| formula | symmetry | method | result | expt. |
|---|---|---|---|---|
| monoclinic Li4MnOCl4 | #8 | r²SCAN | calculated minimum direct band gap 1.59 eV | - |
| orthorhombic BeAl2S4 | #62 | r²SCANh | calculated minimum direct band gap 4.04 eV; decomposition energy (negative if stable) -16 meV atom⁻¹ | - |
| tetragonal Rb2LiAgCl6 | #139 | HSE06 | calculated minimum direct band gap 1.42 eV | - |
| Cs2Hg6S7 | P42nm | HSEsol | calculated minimum direct band gap 1.43 eV; calculated fundamental gap including spin–orbit effects 1.42 eV; theoretical density 6.97 g/cc; decomposition energy (negative if stable) -10 meV atom⁻¹ | band gap = 1.64 eV (direct), band gap = 1.61 eV, density = 6.789 g/cm³ (tetragonal, 215 K, calculated from X-ray cell) |
| orthorhombic Cs2Mg3SiAs4 | #21 | HSE06 | calculated minimum direct band gap 1.90 eV | - |
| tetragonal KBiFe2O5 | #123 | HSE06 | calculated minimum direct band gap 3.26 eV | KBiFe2O5 (orthorhombic, brownmillerite family, Pna21): band gap = 1.59 eV (direct) |
| NaInS2 | R-3m | r²SCAN+rVV10 | calculated minimum direct band gap 2.51 eV | - |
| cubic LiTl2AlF6 | #225 | HSE06 | calculated minimum direct band gap 5.51 eV | - |
| tetragonal Be5Ga4B6S20 | #82 | HSEsol | calculated minimum direct band gap 3.17 eV; theoretical density 3.16 g/cc; decomposition energy (negative if stable) 36 meV atom⁻¹ | - |
| rhombohedral Ba2PCl | #166 | HSE06 | calculated minimum direct band gap 1.83 eV | - |
| tetragonal CsZn4P3 | #123 | HSE06 | calculated minimum direct band gap 0.90 eV | - |
| monoclinic TlAgCdSe2 | #14 | HSE06 | calculated minimum direct band gap 1.07 eV | - |
| Ba3SiTeS4 | Pnma | HSEsol | calculated minimum direct band gap 3.23 eV; calculated fundamental gap including spin–orbit effects 3.08 eV; theoretical density 4.52 g/cc; decomposition energy (negative if stable) -6 meV atom⁻¹ | - |
| K6Fe2O5 | Cm | r²SCAN | calculated minimum direct band gap 2.03 eV | - |
| BaCu2GeSe4 | P3221 | HSEsol | calculated minimum direct band gap 1.72 eV; theoretical density 5.57 g/cc; decomposition energy (negative if stable) -27 meV atom⁻¹ | band gap = 1.88 eV (powder); BaCu2GeSe4 (trigonal, P31): density = 5.462 g/cm³ (single crystal, from X-ray cell) |
| tetragonal WOBr4 | #79 | HSE06 | calculated minimum direct band gap 1.81 eV | - |